Compound  Space group  Case  observed  Theory  Result
Pb₈Se₇Te  C2/m  +2% biaxial strain parallel to (100)  -  DFT (r2SCAN)  maximum distance from Te to its first-shell neighbors 3.219 Å; strain along the (100) plane normal -2.082 %
Ta6CN2  P312  -  -  DFT-PBE  elastic stiffness constant C33 488.3 GPa; elastic stiffness constant C44 163.2 GPa; ν (Hill average) 0.271; longitudinal acoustic velocity (polycrystalline average) 5.625 km s⁻¹; vt (polycrystal) 3.154 km s⁻¹; elastic-constant Debye temperature TD 437.6 K
VSnS₄  P3m1  -1% biaxial strain parallel to (0001)  -  PBE+D3(BJ)  unit-cell edge length a 3.436 Å; unit cell dimension c 11.49 Å; density 4.212 g/cm³; avg. NN distance rNN 2.460 Å; shortest bond length from V to its first coordination sphere 2.396 Å; maximum distance from V to its first-shell neighbors 2.402 Å
K2NiF4-type Ca2SiO4  I4/mmm  +2% biaxial strain in the (110) plane  unstrained Ca2SiO4 (P21/c): volume 12.38 Å³/atom (diffraction)  MACE-MPA-0 (machine-learned potential)  mean atomic volume 11.3 Å^3/atom
Cd₂Sn₂S₃Te  Pmmm  -  -  WC  DOS near EF (about ±0.2 eV) 0.195 states/eV per atom
In₆AlSb₇  R3  -  -  SevenNet-l3i5 (machine-learned potential)  bulk modulus B 38 GPa
wurtzite gallium antimonide  P6₃mc  -  GaSb (cubic, F-43m): Young's modulus 76 GPa (298 K); GaSb (zincblende, F-43m): shear modulus 35.4 GPa (isotropic polycrystal average)  MACE-MPA-0 (machine-learned potential)  GH 26.51 GPa; modulus of elasticity (Hill average) 67.51 GPa; elastic stiffness constant C11 86.04 GPa; elastic stiffness constant C12 35.66 GPa; elastic stiffness constant C13 24.97 GPa; elastic stiffness constant C33 103.7 GPa
HfZr2TiO8  Cmmm  -3% biaxial strain in the (001) plane, other dimensions held  -  DFT-PBE  avg. NN distance rNN 1.992 Å; shortest bond length from Zr to its first coordination sphere 2.061 Å; maximum distance from Zr to its first-shell neighbors 2.076 Å